formula; space group; case; functional; remark; result; expt.
InGa5Al2As8; C2; pressurized to 1.5 GPa; PBEsol; -; CBM effective mass 0.06 mₑ; -
L21 MnNi2Sb; -; -; PBEsol; -; lowest zone-center optical phonon frequency (negative if imaginary) 131.9 1/cm; -
HfSbTe4; C2/m; C2/m chemical order, 67% hetero-pairs; TASK; -; DOS near EF (about ±0.4 eV) 0.382 states/eV per atom; -
silver chromium thiophosphate; P2/c; uniaxially strained by +2.4% along [001]; PBEsol+DMFT; not the ground state; calculated energy band gap 1.08 eV; unstrained AgCrP2S6 (P2/c): optical gap 1.32 eV (300 K, absorption onset from transmission and reflection)
CaZrSO6; P312; -; PBEsol; doubtful; directionally averaged hole effective mass (harmonic mean) 3.666 mₑ; -
A-type Y2O3; P-3m1; -3.6% uniaxial strain along [1-100]; HSE06; -; calculated energy band gap 5.80 eV; unstrained Y2O3 (Ia-3): band gap 5.6 eV (approximate)
Cs2HgS2; C2/m; -; mTASK; -; CBM effective mass 0.82 mₑ; -
CdAl4SbAs3Se; Pm; -; HSE06; -; average volume per atom 25.1 A^3/atom; -